According to PBEsol, Zr2VSe3Te3 (space group P3m1, no. 156) has a magnetic moment of 0.13 μB per atom.
At the r2SCAN level, Ir2PtNi (space group I-4m2, no. 119) (+1.5% biaxial strain in the (001) plane, other dimensions held) shows a minimum optical phonon frequency ω_min at the Γ point (imaginary modes negative) of 130.4 cm⁻¹.
According to HSE06, CsKH2I4 (space group I422, no. 97) has a lattice parameter a of 8.279 Å, a cell parameter along the c axis of 9.488 Å, a ρ_calc of 3.481 g/cm^3, a nearest-neighbor distance averaged over all atoms of 2.407 Å, a shortest bond length from H to its first coordination sphere of 1.908 Å and a longest H–neighbour distance in the first coordination sphere of 1.908 Å.
According to HSE06, MoIr5 (space group Cmmm, no. 65) has a cell volume per atom of 14.2 A^3/atom.
At the r2SCAN level, theta-Al2O3 (space group C2/m) (+2% biaxial strain in the (001) plane, other dimensions held) shows a nearest-neighbor distance averaged over all atoms of 1.801 Å, a shortest bond length from Al to its first coordination sphere of 1.764 Å and a longest Al–neighbour distance in the first coordination sphere of 2.035 Å.
At the PBEsol level, CaSc2Se4 (space group I422) shows a minimum optical phonon frequency ω_min at the Γ point (imaginary modes negative) of 33.48 cm⁻¹.
At the PBEsol level, TiMo2GaC2 (space group P63/mmc, no. 194) shows a formation energy from the elements of -0.53 eV per atom.
At the HSE06 level, Ir2Cu2Pd (space group R-3m, no. 166) shows a formation energy from the elements of 0.00 eV per atom.
According to HSE06, MgPbCdSnTe4 (space group P2/m, no. 10) has a cell volume per atom of 30.3 A^3/atom.
According to PBEsol, CaIrCuZn (space group R3m, no. 160) has a formation energy from the elements of -0.17 eV per atom.
At the TASK level, LiAuP2 (space group C2/m, no. 12) shows a calculated electronic band gap of 0.79 eV.
According to LDA, MgSn2 (space group R-3m, no. 166) has a formation energy from the elements of -0.09 eV per atom.
According to r²SCAN+rVV10, wolframite-type NiMoO4 (+1.2% uniaxial strain along [100]) (remark: not the ground state) has a calculated electronic band gap of 1.54 eV. Experiment gives unstrained NiMoO4 (P2/c) a band gap of 1.7 eV (polycrystal, 295 K, optical reflectance edge).
At the PBEsol level, Nb2Ni3Co (space group R-3m, no. 166) (at 7.5 GPa) shows a density of electronic states g(E) within roughly 0.2 eV on either side of the Fermi level of 1.506 states/eV per atom.
According to rev-vdW-DF2, KGaSnS4 (space group I-4, no. 82) (-1.5% biaxial strain in the (001) plane) has a cell volume per atom of 27.8 A^3/atom.
At the PBEsol level, Sc3Pt2Al (space group Immm) (-1% biaxial strain in the (001) plane) shows a calculated electronic band gap of 0.00 eV.
According to BLYP, Y3AlN4 (space group R3m, no. 160) has a cell volume per atom of 17.0 A^3/atom.
At the r2SCAN level, Ba2AuN (space group R3m) shows a formation energy from the elements of -0.71 eV per atom.
According to PET-OMat-S (machine-learned potential), NiGe (space group P63/mmc, no. 194) has a cell volume per atom of 14.1 A^3/atom. Experimentally, NiGe (Pnma) has a volume of 13.40 Å³/atom (diffraction).
At the r2SCAN level, K2Cd2OSe2 (space group C2/m) (+3% biaxial strain in the (010) plane) shows a calculated direct band gap of 1.633 eV.
At the SevenNet-0 (machine-learned potential) level, PbSbO2F (space group P21/m, no. 11) (remark: without LO-TO splitting) shows a maximum zone-center phonon frequency (no LO-TO splitting) of 571 cm⁻¹.
According to HSE06, TiGaSi (space group Cmcm, no. 63) (at 9 GPa) has a minimum optical phonon frequency ω_min at the Γ point (imaginary modes negative) of 124.4 cm⁻¹.
According to HISS, fluorite-type LuH2 (space group Fm-3m, no. 225) (+4.5% shear strain between [001] and [110]) has a density of electronic states g(E) within roughly 0.2 eV on either side of the Fermi level of 0.155 states/eV per atom, an average Fermi velocity of 9.028 10⁵ m/s, an E(ε) − E(0) of 5.796 meV per atom and a shearing stress of 3.938 GPa.
According to MACE-MPA-0+D3(BJ) (machine-learned potential), Ag2In2GeO6 (space group C2/m, no. 12) has an arithmetic mean of the Voigt and Reuss shear moduli of 26.15 GPa, an aggregate Young's modulus Y (VRH) of 70.65 GPa, a Hill-averaged Poisson ratio of 0.351, an isotropic aggregate V_P of 4.311 km s⁻¹, a transverse acoustic velocity v_T in polycrystalline form of 2.066 km s⁻¹ and an elastic Debye temperature θ_D of 279.6 K.
According to PBEsol+D3(BJ), BaPb2Br5Cl (space group Cm, no. 8) has a calculated direct band gap of 3.238 eV.
According to WC, LiYAuGa (space group F-43m, no. 216) has a cell volume per atom of 19.0 A^3/atom.
At the LDA level, Ti2NbMoN2 (space group Imm2, no. 44) shows a density of electronic states g(E) within roughly 0.2 eV on either side of the Fermi level of 0.876 states/eV per atom.
According to PBEsol, TiSi2C3 (space group P63mc, no. 186) (+1% uniaxial strain along [0001]) has a cell volume per atom of 11.2 A^3/atom.
According to PBEsol, W3Mo3SnGe (space group R3, no. 146) (on the lattice of Nb3Mo3SnGe) has a calculated electronic band gap of 0.00 eV.
At the DD-PBE0 level, KTe (space group Pbam) (-1.6% biaxial strain in the (001) plane) shows a calculated electronic band gap of 1.69 eV.
At the r²SCAN+SOC level, ordered BaSn0.5Ge0.5 (space group Amm2, no. 38) shows a density of electronic states g(E) within roughly 0.2 eV on either side of the Fermi level of 0.303 states/eV per atom and an average Fermi velocity of 3.099 10⁵ m/s.
At the r2SCAN level, LiTiRhPb (space group F-43m, no. 216) shows an ε_s of 35.1.